Calculated properties

crystal	symmetry	system	method	remark	result	measured
Al2S2Se	Cc	-	PET-OMat-S (machine-learned potential)	-	lowest zone-centre optic mode frequency (negative when imaginary) 70.68 cm-1	-
Hf2N2S	Immm	ε_[010] = -2.4%, uniaxial	PET-OMat-S (machine-learned potential)	-	ΔE vs. the undeformed cell 6.178 meV per atom; uniaxial stress (+ tensile, − compressive) -4.994 GPa	-
GaTi4C2As	P-6m2	-	SOGGA	-	E_form -0.90 eV/atom	-
AgRbSe	P6_3/mmc	-	r²SCAN	-	cell volume per atom 29.7 Å3/atom	-
ZnRbP	P4/nmm	in the KZnP lattice	TASK	-	calculated electronic band gap 0.83 eV	-
Li2Sr2SiGe	P4mm	-	GGA-PBEsol	-	elastic stiffness constant C33 54.43 GPa; elastic stiffness constant C44 22.59 GPa; Poisson's ratio from the Hill-averaged bulk and shear moduli 0.237; longitudinal wave speed cL in a polycrystal 4.427 km s⁻¹; transverse acoustic velocity vT in polycrystalline form 2.599 km s⁻¹; Debye temperature from elastic constants 298.7 K	-
AgCuLaGe2	I-4m2	-	GGA-PBEsol	-	elastic stiffness constant C33 159.5 GPa; elastic stiffness constant C44 63.49 GPa; Drude plasma energy ħω_p averaged over directions 4.540 eV; intraband plasma frequency ωp (E ∥ ab) 4.538 eV; c-axis Drude plasma frequency 4.543 eV; direction-averaged ρλ 18.07 10⁻¹⁶ Ω m²	-
Sr3Ba3P3ICl2	Cm	-	r²SCAN	without LO-TO splitting	highest-frequency Γ mode without LO–TO splitting 249 cm-1	-
NiTa	P4/nmm	+0.75% equibiaxial strain in (001)	HSE	-	calculated electronic band gap 0.00 eV	-
Cu2CaSiSe4	I-42m	-	HSEsol	-	Debye temperature from elastic constants 200.2 K	-
NbZr2C2	C2/c	in the Ta2NbC2 lattice	HISS	-	calculated electronic band gap 0.00 eV	-
rhombohedral arsenic tritelluride	-	ε_[0001] = -4.5%, uniaxial	rVV10	without LO-TO splitting	highest-frequency Γ mode without LO–TO splitting 174 cm-1	unstrained As2Te3 (R-3m): highest zone-centre phonon 198.3 cm⁻¹ (powder, 295 K, Raman scattering)